ordered WS$_{1.5}$Te$_{0.5}$ in Pmn2$_1$, orthorhombic, atomically thin sheet, 1 ML by r2SCAN+D3(BJ) → heat of formation -0.66 eV atom⁻¹
GaAlAsSb in P3m1 by DFT (PBE) → heat of formation -0.26 eV atom⁻¹
ZrTiO4 in P2/c by SevenNet-l3i5 (machine-learned potential) → heat of formation -3.17 eV atom⁻¹; vs expt.: ZrTiO4 (alloy, Pbcn): formation enthalpy -2024 kJ/mol (298 K, oxide-melt solution calorimetry)
Ag3Cu3Sn2 in Pmm2 by PBE+D3 (remark: doubtful: it includes the strain energy of another functional's geometry) → heat of formation -0.02 eV atom⁻¹
ordered Ge$_{0.375}$Sn$_{0.625}$ in Cm, monoclinic by DFT (r2SCAN) (remark: doubtful: it includes the strain energy of another functional's geometry) → heat of formation 0.04 eV atom⁻¹
ordered RuGe$_{0.25}$Sn$_{0.75}$ in R3, rhombohedral by AM05 → heat of formation -0.12 eV atom⁻¹
Ga4AlAs2P2Sb in Cm by PBE+D3(BJ) (remark: doubtful: it includes the strain energy of another functional's geometry) → heat of formation -0.31 eV atom⁻¹
In$_2$Ga$_4$Se$_3$S$_3$ in Cm, monoclinic by DFT (LDA) (remark: doubtful: it includes the strain energy of another functional's geometry) → heat of formation -0.58 eV atom⁻¹